Ni2Si3 (space group #116) / MACE-MPA-0 (machine-learned potential) / lowest optical phonon at the zone centre (negative if imaginary): -93.29 cm⁻¹
In5AlN4P2 (space group #156), +2% uniaxial strain along [11-20] / AM05 / density of states within about 0.4 eV of the Fermi level: 0.089 states/eV per atom
Tl2GeSe3 (space group #2), +1.5% biaxial strain in the (001) plane / HSE06 / computed band gap: 1.85 eV; vs observed: unstrained Tl2GeSe3 (triclinic, P-1): band gap = 1.7 eV
CO2 (space group #64) / MS-B86bl / median energy of the optical transitions: 9.756 eV
VCu2Ge (space group I4/mmm), -2% uniaxial strain along [110] / PBEsol+DMFT / computed band gap: 0.00 eV
Sc2GaF9 (space group P-3m1), -1.2% uniaxial strain along [0001] / HSE06 / lattice constant a: 5.617 Å / lattice constant c: 6.776 Å / density: 2.966 g/cm³ / mean distance to the nearest neighbour: 1.943 Å / shortest distance from Sc to its first shell of neighbours: 2.010 Å / longest distance from Sc to its first shell of neighbours: 2.024 Å
CaSnCl6 (space group #149) / N12-SX / computed band gap: 3.95 eV
PbSn2S3 (space group #164), -2.25% uniaxial strain along [1-100] / MACE-MPA-0 (machine-learned potential) / energy relative to the unstrained cell: 1.715 meV/atom / uniaxial stress, positive in tension: -0.923 GPa
Ba2BiTaO6 (space group R-3), at 6 GPa / HSE06@PBE / computed smallest direct gap: 3.604 eV; vs observed: Ba2BiTaO6 (R-3): band gap = 3.2 eV (film, 40 nm, optical absorption)
SrGe2I6 (space group #12), +2% biaxial strain in the (001) plane, other dimensions held / r²SCAN (remark: doubtful) / hole mass (harmonic mean over directions): 0.937 m_e
CaMgPb2P4 (space group #82) / HSE06 / computed band gap: 1.16 eV
CuSnSb2 (space group #122), +1.5% biaxial strain in the (001) plane / r²SCAN / strain normal to the (001) plane: -2.102 %